Computed values

Li2Nb4O11 (space group C2/m, no. 12) / r2SCAN+D3(BJ) / mean atomic volume: 13.1 Å³ per atom
Hf2SSe2Te (space group P3m1, no. 156), at 1.5 GPa / PBE+D3(BJ) / mean atomic volume: 23.6 Å³ per atom
β′-AgZn (space group Pm-3m, no. 221), +2% strain applied along the [111] axis / r²SCAN / mean atomic volume: 15.7 Å³ per atom [expt.: unstrained AgZn (Pm-3m): volume = 15.72 Å³/atom (diffraction)]
ZrPtSe4 (space group P2/m, no. 10), at 6 GPa / GFN1-xTB (tight binding) / mean atomic volume: 19.4 Å³ per atom
Au3Ag5 (space group Pm) / SevenNet-0 (machine-learned potential) / mean atomic volume: 18.1 Å³ per atom
SnBi4Te7 (space group P-3m1, no. 164), (0001)-plane biaxial strain: -0.75% / GFN1-xTB (tight binding) / mean atomic volume: 29.3 Å³ per atom
Cs2PdF6 (space group Fm-3m, no. 225) / GGA-PBEsol / mean atomic volume: 19.8 Å³ per atom [expt.: volume = 20.25 Å³/atom (diffraction)]
PtNiGe2 (space group P21/c) / r²SCAN / mean atomic volume: 14.8 Å³ per atom
VNbO4 (space group P21/c, no. 14), spin polarisation off / GGA-PBE / mean atomic volume: 11.0 Å³ per atom
Pb2Ga2Te5 (space group P-3m1, no. 164) / rev-vdW-DF2 (remark: doubtful: it relaxed to a cell whose proportions differ from the given one's by over 8%) / mean atomic volume: 29.9 Å³ per atom
MnTi2O4 spinel, +1% strain applied along the [001] axis / PET-OMat-S (machine-learned potential) / mean atomic volume: 11.6 Å³ per atom
KFeSe2 (space group C2/c, no. 15) / SevenNet-l3i5 (machine-learned potential) / mean atomic volume: 27.7 Å³ per atom